Crystal	Symmetry	Case	Theory	Result	experiment
WMoSe4	P-6m2	-1.5% biaxial strain in the (0001) plane	GW (G0W0 from PBEsol)	theoretical energy band gap 1.2 eV	Mo0.5W0.5Se2 (monolayer, P63/mmc): optical gap = 1.65 eV (monolayer, 12 K, photoluminescence)
rhombohedral CoNiSi₄	R3̄m	+3% biaxial strain in the (0001) plane	DFT (PBEsol)	a-axis lattice constant 3.882 Å; unit-cell parameter c 18.16 Å; density 4.832 g cm⁻³; mean distance to the closest neighbouring atom 2.306 Å; shortest Si–neighbor distance in the first coordination shell 2.269 Å; maximum first-shell Si–neighbour separation r_max 2.745 Å	-